{"compound": "In3Hg2CdSb3Te3", "space_group": "Cm", "method": "r²SCAN", "mean distance d_avg of the 4 nearest atoms from the Te site [Å]": 2.877}
{"compound": "AlGa2InP4", "space_group": "I-4", "method": "r²SCAN", "calculated electronic band gap [eV]": 1.95}
{"compound": "CdRbCl3", "space_group": "P6_3/mmc", "system": "+1.5% biaxial strain in the (10-10) plane", "method": "HSE06", "lowest Γ-point phonon frequency excluding acoustic modes (imaginary reported as negative) [cm⁻¹]": -28.99}
{"compound": "Ni2GaAl", "space_group": "Fm-3m", "method": "PET-OMat-S (machine-learned potential)", "V/N [Å^3/atom]": 12.1}
{"compound": "GaBNAs", "space_group": "P-6m2", "method": "MS-PBEl", "remark": "doubtful: it includes the strain energy of another functional's geometry", "ΔH_f [eV/atom]": 0.20}
{"compound": "rocksalt AlN", "method": "TPSSh", "calculated smallest valence-to-conduction band gap at the same k-point [eV]": 6.805, "lab value": "AlN (F-43m): smallest direct gap = 5.93 eV (film, spectroscopic ellipsometry)"}
{"compound": "Ir3CoSb4Te4", "space_group": "R3", "system": "+2.4% biaxial strain in the (0001) plane, other dimensions held", "method": "HSE06", "calculated electronic band gap [eV]": 1.12}
{"compound": "NaCl-type GaTe", "method": "LDA", "remark": "without LO-TO splitting", "maximum zone-center phonon frequency (no LO-TO splitting) [cm⁻¹]": 90, "lab value": "GaTe (C2/m): highest zone-centre phonon = 284 cm⁻¹ (Raman scattering)"}